Calculated properties

PbI2 (space group I41/amd) by r²SCAN+rVV10 (remark: without LO-TO splitting) -> top zone-centre optical mode 84 cm^-1 [experiment: PbI2 (layered hexagonal, P-3m1): highest zone-centre phonon 94.1 cm⁻¹ (film, 300 K, Raman)]
CaBe2N2 (space group I4/mcm) by r2SCAN (remark: without LO-TO splitting) -> top zone-centre optical mode 1113 cm^-1
LiKO (space group P6_3/mmc) by r2SCAN (remark: without LO-TO splitting) -> top zone-centre optical mode 549 cm^-1
KCd6P7O24 (space group P2_1/m) by r2SCAN (remark: without LO-TO splitting) -> top zone-centre optical mode 1213 cm^-1
Na2PdC2 (space group P-3m1) by r2SCAN (remark: without LO-TO splitting) -> top zone-centre optical mode 1887 cm^-1 [experiment: highest zone-centre phonon 1862 cm⁻¹ (powder, Raman)]
VO4Cl (space group Cmc2_1) by r²SCAN+rVV10 (remark: without LO-TO splitting) -> top zone-centre optical mode 1053 cm^-1
CdLi2Br4 (space group Pmn2_1) by r²SCAN+rVV10 (remark: without LO-TO splitting) -> top zone-centre optical mode 350 cm^-1
MoLiNaO4 (space group Imma) by PBEsol (remark: without LO-TO splitting) -> top zone-centre optical mode 896 cm^-1
AcScO3 (space group Pnma) by r2SCAN (remark: without LO-TO splitting) -> top zone-centre optical mode 682 cm^-1
P2O5 (space group Fdd2) by r2SCAN (remark: without LO-TO splitting) -> top zone-centre optical mode 1362 cm^-1
BiNaS2 (space group R-3m) by r2SCAN (remark: without LO-TO splitting) -> top zone-centre optical mode 257 cm^-1
trigonal YOF by r2SCAN (remark: without LO-TO splitting) -> top zone-centre optical mode 484 cm^-1